Calculated properties

Compound & Symmetry & Functional & Result & experiment \\
\hline
Br$_{3}$I$_{3}$LaNa$_{3}$ & #146 & r2SCAN+rVV10 & volume 35.1 Å³ per atom & - \\
IrPS & P213 & r2SCAN+rVV10 & volume 15.1 Å³ per atom & - \\
Cl$_{3}$Rb & #223 & DFT-r2SCAN & density 3.17 g/cm³; energy above competing phases 337 meV/atom; cohesive energy 2.04 eV/atom; states at Fermi level 0.43 per eV per atom & - \\
BeBiCl$_{5}$ & #15 & r2SCAN+rVV10 & volume 26.3 Å³ per atom & - \\
HfLuNO$_{2}$ & #62 & r2SCAN+rVV10 & energy of formation -3.12 eV per atom & - \\
Ag$_{2}$Cs$_{4}$NiO$_{2}$ & #139 & DFT-PBE & volume 39.0 Å³ per atom & - \\
Cs$_{4}$S$_{5}$Sn$_{2}$ & #8 & the RPA on the volume (on PBEsol's orbitals) & volume by the RPA 38.00 Å³ per atom & - \\
NaO$_{3}$Os & #11 & DFT-r2SCAN & volume 10.8 Å³ per atom & - \\
Na2Ni2TiO5 & P-1 & r2SCAN+U & density 4.77 g/cm³; energy above competing phases 82 meV/atom & - \\
LiPt$_{2}$Tc & #187 & DFT-r2SCAN & density 14.35 g/cm³; cohesive energy 5.05 eV/atom; states at Fermi level 0.91 per eV per atom & - \\
Zr2OSe3 & P21/m & DFT-HSE06 & calculated band gap 1.88 eV & - \\
Co$_{3}$Y & #166 & DFT-PBE & density 7.58 g/cm³; energy above competing phases -4 meV/atom; cohesive energy 4.98 eV/atom; states at Fermi level 1.33 per eV per atom & - \\
CaPb & Cmcm & DFT-r2SCAN & bulk modulus 36 GPa & - \\
Na6Si2O7 & C2 & DFT-r2SCAN & density 2.67 g/cm³; energy above competing phases 62 meV/atom; cohesive energy 4.71 eV/atom & - \\
NaBeAs & P4/nmm & DFT-PBE & volume 17.5 Å³ per atom & NaBeAs (P63/mmc): volume 18.85 Å³/atom (diffraction) \\
BCsS$_{2}$ & #71 & DFT-HSE06 & calculated least direct gap 3.77 eV & - \\